At the PBEsol level, the indium gallium aluminum phosphide InGaAlP3 (P3m1) (under biaxial strain of +2% in the (0001) plane) (remark: without LO-TO splitting) shows a top zone-centre optical mode of 429 cm^-1.
At the rev-vdW-DF2 level, Zn2PBr (R3m) (under biaxial strain of +2% in the (0001) plane) (remark: without LO-TO splitting) shows a top zone-centre optical mode of 342 cm^-1.
According to PBE+D3(BJ), the hafnium titanium sulfide HfTiS4 (P-3m1) ([0001] axis strained uniaxially by -1.2%) has a lowest optical-branch frequency at the BZ center (negative for an imaginary mode) of 38.24 cm^-1.
According to PBE, hexagonal CoNiP (P-62m) has an average volume per atom of 10.8 A^3/atom.
According to PET-OMat-S (machine-learned potential), CuAu-ordered InGaSb2 ([110] axis strained uniaxially by +2%) (remark: without LO-TO splitting) has a top zone-centre optical mode of 188 cm^-1.
At the PBE level, cubic HfO2 (Fm-3m) shows an effective mass of electrons of 0.85 m_0.
According to PBEsol, the yttrium cobalt bromide Y6CoBr10 (P-1) ([100] axis strained uniaxially by -2%) (remark: doubtful: the cells may differ in a second way, such as a distortion that only some of them made, so their differences needn't come from the stated change) has a calculated energy band gap of 0.00 eV.
According to PBE0@PBE, stannite-type Ag2ZnSnS4 has a calculated energy band gap of 2.01 eV.
According to MACE-MPA-0 (machine-learned potential), the gadolinium gallium aluminum oxide GdGa2AlO6 (R3) ([0001] axis strained uniaxially by -1.5%) has an average volume per atom of 10.6 A^3/atom.
At the LDA level, hexagonal InN (under biaxial strain of -2.25% in the (10-10) plane) shows a lowest optical-branch frequency at the BZ center (negative for an imaginary mode) of 81.26 cm^-1.
At the r²SCAN level, Sn2SeTe (Pmn21) shows a hole effective mass mh* harmonically averaged over directions of 0.193 m_0.
According to PBE, In4Ga3BN8 (Pm) has a calculated min. direct gap of 0.311 eV.
According to PET-OMat-S (machine-learned potential), HgMg3S3Se (P3m1) has a lowest optical-branch frequency at the BZ center (negative for an imaginary mode) of 33.37 cm^-1.
According to SevenNet-0 (machine-learned potential), the calcium mercury copper oxide Ca3HgCu2O6 (P2/m) has a lowest optical-branch frequency at the BZ center (negative for an imaginary mode) of -107.1 cm^-1.
At the PBE level, PbSrCrBiSe6 (F-43m) (constrained to the BaSrCrBiSe6 lattice) shows a density of states within about 0.2 eV of the Fermi energy of 0.838 states/eV per atom, a spin polarization near EF of 42.80 % and a maximum atom-resolved spin moment of 2.621 Bohr magnetons.
According to SevenNet-l3i5 (machine-learned potential), Ge2Bi2Te5 (Cm) (-3% uniaxial strain along [010]) has an average volume per atom of 33.0 A^3/atom.
At the PBE level, PbGeBi2 (P3m1) shows an E_form of 0.18 eV atom⁻¹.
According to rVV10, TaNb3CN3 (Pmm2) has a density of states within about 0.2 eV of the Fermi energy of 0.373 states/eV per atom.
According to PET-MAD-S 1.6 (machine-learned potential), CsCl-type RuSi (Pm-3m) (at 3 GPa) (remark: without LO-TO splitting) has a top zone-centre optical mode of 258 cm^-1.
According to WC, the copper gallium oxide CuGaO2 (R3m) (at p = 6 GPa) has an average volume per atom of 11.5 A^3/atom. In the lab, CuGaO2 (R-3m) at ambient pressure shows a volume of 11.32 Å³/atom (diffraction).
At the LDA level, Pb2SnSe3 (Immm) shows an average volume per atom of 27.5 A^3/atom.
According to PET-MAD-S 1.6 (machine-learned potential), Cd7S2Se5 (Immm) (Immm site ordering, fraction of unlike pairs = 43%) has an average volume per atom of 22.1 A^3/atom.
At the PBE level, WMo2 (I4/mmm) shows an average volume per atom of 15.9 A^3/atom.
According to PBE, Au5AgSn6 (P-3m1) has an average volume per atom of 23.7 A^3/atom.